Simulation summary

Zr<sub>2</sub>HfS<sub>2</sub>Se<sub>4</sub> (P3m1, No. 156) by revTPSS => reciprocal of the direction-averaged inverse hole effective mass 0.267 m₀
Ca<sub>4</sub>Ru<sub>3</sub>IrGa<sub>2</sub>Si<sub>2</sub> (Fmm2, No. 42) by PET-MAD-S 1.6 (machine-learned potential) => incompressibility 47 GPa
Se2S (C2), +0.5% biaxial strain in the (010) plane by rVV10 (remark: doubtful: it relaxed to a cell whose proportions differ from the given one's by over 8%) => calculated band gap 0.9 eV
Li2SnGeAs2 (P1) by DFT-HSE06 => calculated band gap 0.0 eV
hexagonal BaBr<sub>2</sub> by DFT (LDA) => calculated min. direct gap 3.487 eV
Ga<sub>3</sub>AlPAs<sub>3</sub> (Pmm2, No. 25) by BEEF-vdW => enthalpy of formation -0.4 eV/atom
LaLuZrGa<sub>2</sub> (F222, No. 22) by OFR2 (remark: doubtful: it includes the strain energy of another functional's geometry) => mixing energy relative to LaLu<sub>2</sub>Ga<sub>2</sub> and LaZr<sub>2</sub>Ga<sub>2</sub> in the I4/mmm structure 37.01 meV/atom
Ti4RuAg (P4/mmm) by DFT-PBEsol => DOS within ~0.2 eV of E<sub>F</sub> 0.593 states/eV per atom, arithmetic mean of the Voigt and Reuss shear moduli 74.22 GPa, VRH-averaged elastic modulus E 190.5 GPa, C<sub>11</sub> 281.2 GPa, C<sub>12</sub> 77.24 GPa, C<sub>13</sub> 107.4 GPa
PdNi<sub>2</sub>Al (P4/mmm, No. 123), pressurized to 7.5 GPa by v2-sregTM => calculated band gap 0.0 eV
BaGeN<sub>2</sub> (P4/nmm, No. 129) by DFT-PBEsol => lowest Γ-point phonon frequency excluding acoustic modes (imaginary reported as negative) 77.70 cm-1
AgCuGa<sub>2</sub> (I4/mmm, No. 139) by r2SCAN-L => cell volume per atom 16 A^3/atom
CdHOF (Pmn21) by DFT-PBEsol => static relative permittivity 8
alpha-nitrogen (N), pressurized to 4.5 GPa by HSE06+D3 => a-axis length 4.916 Å, density ρ 1.566 g/cm³, mean nearest-neighbour (NN) spacing 1.100 Å, shortest N–neighbor distance in the first coordination shell 1.100 Å, longest N bond length in the first coordination shell 1.100 Å, ΔV/V<sub>0</sub> -30.32 % [lab value: N (cubic, Pa-3) at ambient pressure: a = 5.66 Å; N2 (α-cubic, Pa-3) at ambient pressure: density = 1.0265 g/cm³ (20.6 K)]
MnRuZn<sub>4</sub> (P4/mmm, No. 123) by DFT-PBEsol => DOS within ~0.2 eV of E<sub>F</sub> 0.619 states/eV per atom, spin polarisation of the electronic states near the Fermi level -17.45 %, arithmetic mean of the Voigt and Reuss shear moduli 51.01 GPa, VRH-averaged elastic modulus E 135.3 GPa, C<sub>11</sub> 168.6 GPa, C<sub>12</sub> 110.4 GPa
B<sub>2</sub>PSb (C2/m, No. 12) by DFT-PBEsol (remark: without LO-TO splitting) => highest optical phonon frequency at Γ 461 cm-1
A15 Cr<sub>3</sub>Pt, pressurized to 4.5 GPa by PET-MAD-S 1.6 (machine-learned potential) => cell volume per atom 12 A^3/atom [lab value: Cr3Pt (Pm-3n) at ambient pressure: volume = 13.03 Å³/atom (diffraction)]